Computed values

Formula & Symmetry & Case & Functional & Remark & Result & experimental value \\
\hline
SrMg2As2O8 & P-3 & - & HSE06 & - & E$_{form}$ -2.23 eV/atom & - \\
SiGe$_{7}$N$_{16}$ & R-3, #148 & - & PET-OMat-S (machine-learned potential) & - & volume per atom 8.7 A^3/atom & - \\
AuCa$_{2}$O$_{2}$I & R-3m, #166 & - & MGGAC & - & electron band mass 0.57 m_e & - \\
rhombohedral perovskite NiLaO$_{3}$ & - & (0001) in-plane biaxial strain of +1.5% & PBEsol & - & volume per atom 11.1 A^3/atom & unstrained NiLaO3 (R-3c): volume 11.25 Å³/atom (diffraction) \\
KHgF3 & Pm-3m & - & SevenNet-l3i5 (machine-learned potential) & - & E$_{form}$ -2.00 eV/atom & - \\
GaAs$_{5}$ & Cc, #9 & under an applied pressure of 2 GPa & LDA+SOC & - & DOS within ~0.4 eV of E$_{F}$ 0.324 states/eV per atom & - \\
In$_{8}$As$_{3}$Sb$_{5}$ & C222, #21 & uniaxial [100] strain of -0.8% & PBEsol & - & volume per atom 25.0 A^3/atom & - \\
C$_{4}$H$_{10}$F$_{4}$SnS$_{2}$ & P2$_{1}$/c, #14 & - & rVV10 & - & electron band mass 3.02 m_e & - \\
PbGe3SSe3 & Cm & -0.75% uniaxial strain along [010] & HSE06 & - & computed E$_{g}$ 0.75 eV & - \\
Kr & Im-3m, #229 & under an applied pressure of 1.5 GPa & TPSSh & - & computed E$_{g}$ 8.72 eV & Kr (solid, Fm-3m) at ambient pressure: band gap 11.61 eV \\
W2Pt4Ni3 & C2/m & -2.4% uniaxial strain along [100] & HISS & - & computed E$_{g}$ 0.00 eV & - \\
CuLa$_{3}$SiS$_{7}$ & P6$_{3}$, #173 & - & HSE06 & - & E$_{form}$ -1.86 eV/atom & - \\
SnIrCoMg & F-43m, #216 & (110) in-plane biaxial strain of +1.5% & WC & - & DOS within ~0.2 eV of E$_{F}$ 0.495 states/eV per atom; mean magnitude of the group velocity on the Fermi surface 3.687 10⁵ m/s; spin polarization P close to the Fermi level 37.88 %; highest spin moment of any atom 0.339 μ_B & - \\
Pd$_{4}$Pt$_{3}$Fe$_{4}$Mn & Pmmm, #47 & sheared by +1.5% between the [100] and [010] axes & HSE06 & not the ground state & computed E$_{g}$ 0.00 eV & - \\
Ni4RhAl5 & P4/mmm & - & PET-OMat-S (machine-learned potential) & without LO-TO splitting & top zone-centre optical mode 369 cm⁻¹ & - \\
AlInAs$_{2}$ & P3m1, #156 & - & LDA & - & volume per atom 24.9 A^3/atom & - \\